[DFT (r2SCAN)] Ti2Nb3CN4 (P-6m2): DOS within ~0.4 eV of EF = 0.443 states/eV per atom
[DFT (r2SCAN)] Cd2Hg2SeTe3 (Pm), Ag substituting for Cd (AgCd) (next to 1 Se and 3 Te), substitution level 1/8: substitution energy = 1.47 eV
[HLE17] Hf2Co2Au (P4/mbm), (100) facet, film 6.9 angstroms in thickness (remark: doubtful): DOS within ~0.2 eV of EF = 0.829 states/eV per atom
[SevenNet-l3i5 (machine-learned potential)] copper(III) oxide (Fdd2): bulk modulus K = 85 GPa
[hybrid DFT (HSE06)] Sr2ZnP2 (Ibam): average volume per atom = 25.1 Å³/atom
[DFT (PBEsol)] ordered Cd0.2Hg0.8Te (I-4m2), In substituting for Hg (InHg) (site 2 of 2), doped with 12.5% indium: unit-cell parameter a = 4.636 Å, c = 32.62 Å, ⟨d⟩ from the doped site to its 4 NNs = 2.855 Å, per-atom volume change ΔV/V0 = 1.438 %
[OFR2] Mg3Y4Co2 (P2/m) (remark: doubtful: it includes the strain energy of another functional's geometry): ΔHf = -0.14 eV atom⁻¹
[DFT (r2SCAN)] Ca2InGaN2 (P4mm), Al substituting for Ga (AlGa), substitution level 1/4: unit-cell parameter a = 3.607 Å, c = 7.858 Å, average distance from the impurity site to its closest neighbour = 1.783 Å, per-atom volume change ΔV/V0 = 0.072 %
[r2SCAN+rVV10] CdI2-type nickel dioxide, Zn substituting for Ni (ZnNi), doped with 16.7% zinc: M_tot per cell = 2 μB, largest local magnetic moment (spin contribution) = 0.273 μB
[hybrid DFT (HSE06)] Nb2W3Mo2 (R-3m), neutral missing W atom (VW) (next to 1 Mo, 3 Nb and 4 W), 28-atom supercell, referenced to the pure elements (remark: doubtful: it includes the strain energy of another functional's geometry): formation energy = 4.90 eV
[DFT (LDA)] 1T-tin diselenide: theoretical gap between the highest occupied and lowest unoccupied levels = 0.177 eV, theoretical largest energy gap near the Fermi level = 0.495 eV; vs experimental value: band gap = 1.0 eV (n-type)
[r2SCAN+rVV10] Mg6Pd5Sn (C2/m), neutral missing Pd atom (VPd) (site 3 of 3), 24-site supercell: DOS within ~0.4 eV of EF = 0.332 states/eV per atom
[DFT (PBEsol)] Y2C, (001) film, about 8 Å thick, with Sc for the outermost Y: mean distance to the closest neighbouring atom = 2.299 Å, thickness between the outermost atoms = 4.840 Å, distance from a substituted site to the nearest host atom in the film = 2.206 Å
[SevenNet-l3i5 (machine-learned potential)] LaZnAs2 (P4/nmm), (100) facet, film 6.1 angstroms in thickness: surface formation energy = 0.63 J/m^2
[DFT (LDA)] VCr3Al5 (Imm2) (remark: doubtful: it includes the strain energy of another functional's geometry): enthalpy of mixing ΔH_mix from the I4/mmm end members V4Al5 and Cr4Al5 = -4.927 meV atom⁻¹
[DFT (PBEsol)] body-centered cubic gold: average volume per atom = 17.3 Å³/atom; vs experimental value: Au (Fm-3m): volume = 16.96 Å³/atom (diffraction)